Simulation summary

With r2SCAN+D3(BJ), we obtain for rhombohedral strontium thallium oxide SrTl2O2 (#166) (remark: doubtful: two programs disagree under rev-vdW-DF2) a κL,c(300 K) of 0.778 W m-1 K-1.

With r2SCAN+SOC, we obtain for Co4ZrTaSi4 (Cmmm) (-0.8% biaxial strain in the (001) plane) an electronic density of states near the Fermi level (within about 0.2 eV) of 0.404 states/eV per atom, a strain energy of 2.474 meV/atom and a mean in-plane normal stress in the tension-positive convention of -3.886 GPa.

With r2SCAN meta-GGA, we obtain for ScHf2N3 (Immm) an electronic density of states near the Fermi level (within about 0.2 eV) of 0.244 states/eV per atom, a ħω_p (directional average) of 7.464 eV and a mean ρ0 × λ over crystal directions of 9.107 10⁻¹⁶ Ω m².

Calculations on Al2TeSe (P-6m2) with r2SCAN+D4 yield a volume per atom of 28 Å³/atom.

Calculations on orthorhombic V-W-Rh-Pt compound VWRhPt (#47) with DFT (PBEsol) yield a min. optical phonon freq. at Γ (imag. as negative) of 112.1 cm-1, a λ of 0.338 and an electronic MFP λe (T = 300 K) of 10.10 nm.

With r2SCAN meta-GGA, we obtain for NbVW (P-3m1) a computed energy gap of 0.0 eV.

With r2SCAN meta-GGA, we obtain for Zr4AgCu (P4/mmm) a volume per atom of 20 Å³/atom.

Calculations on tetragonal aluminum telluride Al2Te5 (#87) with TASK yield a computed energy gap of 1.8 eV.

Calculations on tetragonal calcium nickel platinum nitride Ca2NiPtN (#123) with HSE06 hybrid DFT yield a volume per atom of 17 Å³/atom.

With HISS+SOC, we obtain for tetragonal Ta-Nb compound Ta3Nb4 (#139) ((001) biaxial strain, ε = -2.4%) an electronic density of states near the Fermi level (within about 0.2 eV) of 1.113 states/eV per atom, a strain energy of 15.45 meV/atom and a mean in-plane normal stress in the tension-positive convention of -6.008 GPa.

Calculations on Ga2AsSb (R-3m) with PET-OMAD-S (machine-learned potential) (remark: without LO-TO splitting) yield a highest optical phonon frequency at Γ of 146 cm-1.

With r2SCAN meta-GGA, we obtain for monoclinic strontium lead selenide SrPb5Se6 (#12) (under an applied pressure of 1.5 GPa) a computed energy gap of 1.2 eV.

With MACE-MPA-0 (machine-learned potential), we obtain for Sr2Bi2O2S3 (C2/m) a volume per atom of 24 Å³/atom.

With mBEEF, we obtain for tetragonal sodium beryllium phosphide NaBeP (#129) a volume per atom of 15 Å³/atom.

Calculations on monoclinic cesium potassium silver antimonide CsK3Ag2Sb2 (#6) with r2SCAN meta-GGA yield a conduction-band effective mass of 0.33 m0.

With MS-B86bl, we obtain for hexagonal titanium gold tin carbide Ti4AuSnC2 (#187) a volume per atom of 14 Å³/atom.

With evGW@r2SCAN, we obtain for orthorhombic SiH3Br (#36) (under an applied pressure of 3 GPa) a computed energy gap of 7.7 eV.

Calculations on tetragonal Ta-Rh-Au compound Ta4Rh3Au (#139) with HSE06 hybrid DFT yield an electronic density of states near the Fermi level (within about 0.4 eV) of 0.583 states/eV per atom, a VRH shear modulus G of 94.78 GPa, a Young's modulus (Voigt–Reuss–Hill average) of 252.6 GPa, a maximum phonon frequency at Γ (simulation cell) of 227.4 cm-1, a ΔE_mix vs. P4/mmm TaRh and P4/mmm TaAu of 15.62 meV/atom and a VRH Poisson's ratio of 0.333.

Calculations on MgZn4O5 (C2/m) with HSE06 hybrid DFT yield a computed minimum vertical band gap of 3.581 eV. Experimentally, Zn0.8Mg0.2O (alloy, Fm-3m) has a smallest direct gap of 4.73 eV (film, abstract says band gap).

Calculations on hexagonal Pt3Ru3GeSi2 (#189) with HSE06 hybrid DFT yield a formation energy from the elements of -0.4 eV per atom.

Calculations on tetragonal B2PAs (#115) ((100) biaxial strain, ε = -0.75%) with r2SCAN meta-GGA (remark: without LO-TO splitting) yield a highest optical phonon frequency at Γ of 776 cm-1.

Calculations on Ni6SnAs (P4/mmm) with r2SCAN meta-GGA yield a computed energy gap of 0.0 eV.

Calculations on CaSc2O4 (Fd-3m) with PET-MAD-S 1.6 (machine-learned potential) (remark: without LO-TO splitting) yield a highest optical phonon frequency at Γ of 632 cm-1.

Calculations on orthorhombic Ag2CdGeS2Se2 (#42) (lattice parameters set to Ag2CdSiS2Se2 values) with HSE06 hybrid DFT yield a computed energy gap of 1.2 eV.

Calculations on LuTaO4 (Cmc21) with DFT-LDA yield a volume per atom of 13 Å³/atom. In the lab, LuTaO4 (P2/c) shows a volume of 11.92 Å³/atom (diffraction).

Calculations on rhombohedral indium gallium zinc oxide InGaZnO4 (#160) ((10-10) biaxial strain, ε = -0.5%) with SOGGA11 yield a volume per atom of 12 Å³/atom.

With vdW-DF3-opt2, we obtain for trigonal cesium copper selenide CsCu3Se2 (#164) a min. optical phonon freq. at Γ (imag. as negative) of 61.84 cm-1.

Calculations on orthorhombic Y-Zn-Al-Ga compound Y6Zn3AlGa2 (#71) (uniaxial strain ε = +1.2% along [001]) with HSE06 hybrid DFT yield an electronic density of states near the Fermi level (within about 0.4 eV) of 0.475 states/eV per atom, a strain energy of 1.196 meV/atom and a uniaxial tensile stress (negative in compression) of 1.374 GPa.

Calculations on Ba2SF2 (P-3m1) (on the lattice of Sr2SF2) with HSE06 hybrid DFT yield a computed energy gap of 4.4 eV.

Calculations on V4NiZn (P4/mmm) with LDA (VWN) yield a computed energy gap of 0.0 eV.

Calculations on tetragonal tin germanide Sn3Ge5 (#115) with r2SCAN meta-GGA yield an electronic density of states near the Fermi level (within about 0.2 eV) of 0.028 states/eV per atom.

With r2SCAN meta-GGA, we obtain for trigonal tin germanide SnGe5 (#156) (under an applied pressure of 6 GPa) a computed energy gap of 0.0 eV.